First-principles data

Formula; Symmetry; System; Method; Remark; Result; measured
GaMnV; No. 107; Vac_V^{0} center, 27-atom supercell, elemental reference states; hybrid DFT (HSE06); doubtful: it includes the strain energy of another functional's geometry; defect formation energy 1.76 eV; -
B5Ir3Mo2; No. 44; -; rev-vdW-DF2; -; mean density of states in a window of roughly ±0.4 eV centred on EF 0.358 states/eV per atom; -
zinc(II) sulfide; No. 8; -; Stillinger-Weber (force field); -; volume per atom 19.7 Å³ per atom; ZnS (4-layer polytype, P63mc): volume 19.81 Å³/atom (diffraction)
α-gallia; -; Cd_Ga center, site fraction 1/28; DFT-PBEsol; -; "total magnetic moment per cell 1 μB; largest on-site spin moment 0.108 μB"; -
As2Co4Hf; No. 136; (100) face, film thickness 3.5 Å; DFT (r2SCAN); doubtful; work function 4.64 eV; -
GeTi5; No. 65; (010) face, film thickness 19.1 Å; DFT-PBEsol; -; mean density of states in a window of roughly ±0.2 eV centred on EF 1.462 states/eV per atom; -
AuZr; No. 129; (100) face, film thickness 12.3 Å; hybrid DFT (HSE06); doubtful: it includes the strain energy of another functional's geometry; surface energy γ 1.92 J/m2; -
BaClNSr; No. 160; (11-20) face, film thickness 3.9 Å; HSE12s; -; E_vac − E_CBM 1.24 eV; -
Al5CuTa2; No. 123; Mn_Cu center, site fraction 1/4; DFT-PBEsol; -; "mean density of states in a window of roughly ±0.4 eV centred on EF 0.490 states/eV per atom; near-EF spin polarization 15.10 %; total magnetic moment per cell 1.29 μB; largest on-site spin moment 1.696 μB"; -
HfO12Y4Zr2; No. 2; -; r²SCAN+rVV10; doubtful; electron effective mass m* 1.91 m_0; -
MnGaIn; Amm2; -; DFT-PBEsol; -; "mean density of states in a window of roughly ±0.4 eV centred on EF 0.600 states/eV per atom; near-EF spin polarization -5.90 %; VRH shear modulus G 55.35 GPa; isotropic Young's modulus in the Voigt–Reuss–Hill (VRH) scheme 137.8 GPa; largest on-site spin moment 1.935 μB; Hill-averaged Poisson ratio 0.245"; -
HfN4Ta4; No. 87; -; SG4; -; volume per atom 11.5 Å³ per atom; -
Ni3Ta2Zn; No. 194; -; SevenNet-0 (machine-learned potential); -; incompressibility 182 GPa; -
BaIr2; No. 212; -; r²SCAN+SOC; -; formation energy from the elements -0.35 eV/atom; -
InIr2O6; No. 162; He_i^{0} center, 27-atom supercell; hybrid DFT (HSE06); -; "total magnetic moment per cell 9 μB; largest on-site spin moment 0.752 μB"; -
GeN8Si4Sn; No. 6; -; TPSS; -; electron effective mass m* 0.42 m_0; -
silver(I) selenide; No. 62; -; DFT (r2SCAN); -; formation energy from the elements -0.12 eV/atom; Ag2Se (P212121): formation enthalpy -43 kJ/mol (298 K, thermochemical tables)
Pd2AuSi4; R-3m; (11-20) surface, 9.7 Å film; DFT-PBEsol; -; mean density of states in a window of roughly ±0.2 eV centred on EF 0.364 states/eV per atom; -
Ag4Hg2S7SeSn2; No. 1; -; DFT-PBEsol; -; mixing energy relative to Ag2HgSnSe4 and Ag2HgSnS4 in the Pmn21 structure -0.558 meV atom⁻¹; -
AsLaP; No. 14; (010) face, film thickness 13.4 Å; hybrid DFT (HSE06); doubtful; work function 3.42 eV; -
Co4Hf5Zn; No. 123; -; hybrid DFT (HSE06); -; "mean density of states in a window of roughly ±0.2 eV centred on EF 0.302 states/eV per atom; near-EF spin polarization 70.14 %; largest on-site spin moment 1.672 μB"; -
Y2Pd2Al; P4/mbm; -; SCAN+rVV10; -; mean density of states in a window of roughly ±0.2 eV centred on EF 0.595 states/eV per atom; -
AlCuPdZn; -; (110)-oriented film, ≈11-Å-thick layer; BEEF-vdW; -; work function 4.91 eV; -
OZr3; No. 182; Nb_Zr center, site fraction 1/18; DFT-PBEsol; -; mean density of states in a window of roughly ±0.4 eV centred on EF 0.688 states/eV per atom; -
Ca2PtGe2; C2/m; neutral Pt-on-Ge antisite (9-fold site), 30-atom cell; DFT-PBEsol; -; mean density of states in a window of roughly ±0.4 eV centred on EF 0.438 states/eV per atom; -
CGe2La2Ru2; No. 12; Y_La center, site fraction 1/8; DFT (r2SCAN); -; energy of substitution 0.09 eV; -
AgAuZr2; No. 123; (110) face, film thickness 8.6 Å; HSEsol+SOC; -; calculated Eg 0.00 eV; -
Ir6RuV; No. 123; neutral vanadium on the ruthenium site, 32-atom supercell, elemental reference states; r²SCAN-L; doubtful: it includes the strain energy of another functional's geometry; defect formation energy -1.95 eV; -
FeNi5; Cmmm; (010) surface, 10.4 Å film; DFT (LDA); -; net spin moment 1.00 Bohr magnetons per atom; -
Al4CoFe3; No. 123; In_Al center (next to 4 Co and 4 Fe), site fraction 1/16; PBEsol+DMFT; -; "largest lasting magnetic moment of any d shell in the paramagnetic regime 0.597 μB; largest instantaneous d-shell magnetic moment 1.740 μB"; -
HfNiAl5; P4/mmm; -; r²SCAN+rVV10; -; mean density of states in a window of roughly ±0.4 eV centred on EF 0.347 states/eV per atom; -
HfPdRhSn; No. 216; V_Hf^{0} center, 32-atom supercell; hybrid DFT (HSE06); -; mean density of states in a window of roughly ±0.4 eV centred on EF 0.459 states/eV per atom; -